Formula	Space group	Case	observed	Theory	Remark	Result
tetragonal Ti4NiRh	P4/mmm, No. 123	under biaxial strain of -3% in the (001) plane, other dimensions fixed	-	PBEsol	-	calculated bandgap energy 0.00 eV
tetragonal ZrNi2Cu	I4/mmm, No. 139	using the ZrPd2Cu cell parameters	-	MS2	-	DOS within ~0.2 eV of E_F 0.474 states/eV per atom; mean magnitude of the group velocity on the Fermi surface 4.091 10⁵ m/s; maximum local spin moment 0.000 Bohr magnetons
LaGaO3	Pm-3m	-	LaGaO3 (Pnma): volume = 11.78 Å³/atom (diffraction)	mBEEF	-	average volume per atom 11.7 Å³ per atom
V5PtC2	Immm	-	-	r2SCAN	-	crystal density 8.599 g/cm³; average distance from each atom to its closest neighbor 2.162 Å; a-axis length 3.063 Å; lattice constant b 5.447 Å; cell parameter along the c axis 10.97 Å; mean distance between the platinum site and the 10 closest atoms 2.682 Å
orthorhombic cobalt disilicide	Pnnm, No. 58	-	-	N12	doubtful: it relaxed to a cell whose proportions differ from the given one's by over 8%	DOS within ~0.4 eV of E_F 0.504 states/eV per atom
hexagonal NbCrP	P-62m, No. 189	-	-	MACE-MPA-0 (machine-learned potential)	without LO-TO splitting	maximum zone-center phonon frequency (no LO-TO splitting) 431 1/cm
UCoGa	P-62m	+1.6% biaxial strain in the (0001) plane	-	PBEsol	-	average volume per atom 16.0 Å³ per atom
K3AlF6	Fm-3m	+2% biaxial strain in the (001) plane	-	r2SCAN	-	ΔE vs. the undeformed cell 3.403 meV/atom; ⟨σ_∥⟩ (tension positive) 2.122 GPa